Simulation summary

[vdW-DF-cx] trigonal Mo2N3W [P-3m1, #164]: density of states within about 0.4 eV of the Fermi level = 0.461 states/eV per atom
[PET-OMat-S (machine-learned potential)] tetragonal FeMnNi6 [P4/mmm, #123], (110) in-plane biaxial strain of -1.2%: energy relative to the unstrained cell = 3.691 meV/atom, mean in-plane stress, positive in tension = -4.443 GPa
[MACE-MPA-0+D3(BJ) (machine-learned potential)] rhombohedral AlGaIn3N5 [R3m, #160]: volume = 13.7 Å³/atom
[rVV10] tetragonal HfO2: volume = 11.4 Å³/atom; vs experimental value: HfO2 (P21/c): volume = 11.53 Å³/atom (diffraction)